Calculated properties

Formula & Space group & lab value & Theory & Atomic volume [Å^3/atom] \\
\hline
Al12Mo & Im-3 & - & SevenNet-l3i5 (machine-learned potential) & 16.8 \\
Ti2Tl2AsPSe10 & Cm & - & DFT (LDA) & 26.2 \\
CuPt-ordered In2AsSb & R3m & - & SevenNet-0 (machine-learned potential) & 33.0 \\
NiFe2 & P-3m1 & - & DFT-PBEsol & 11.0 \\
VSc2 & P-6m2 & - & DFT-PBEsol & 19.0 \\
ordered In0.75Al0.25As & Cm & - & PBE+D3(BJ) & 27.2 \\
Hf2ZrC2N & C2/m & - & DFT-PBEsol & 12.1 \\
Cd4YSbS4 & P4/mmm & - & MACE-MPA-0 (machine-learned potential) & 25.7 \\
ordered In0.5Al0.5As0.75Sb0.25 & Amm2 & - & DFT-PBEsol & 26.9 \\
ordered In0.8Ga0.2Sb0.8As0.2 & Imm2 & - & DFT (LDA) & 31.2 \\
ordered Ti0.5Zr0.5O2 & P-421m & - & DFT-PBE & 11.9 \\
Sb3Al2GaP2As4 & Cm & - & MACE-MPA-0 (machine-learned potential) & 24.6 \\
La2CrO6 & I-42m & La2CrO6 (C2/c): volume = 14.26 Å³/atom (diffraction) & DFT-PBEsol & 15.5 \\
strontium aluminum tantalate (Sr2AlTaO6) & P4/mcc & - & DFT-PBEsol & 11.9 \\
CO2 & P6222 & CO2 (Pa-3): volume = 14.82 Å³/atom (150 K, diffraction) & DFT-PBE & 8.3 \\
D022 niobium trialuminide & - & - & MACE-MPA-0 (machine-learned potential) & 15.5 \\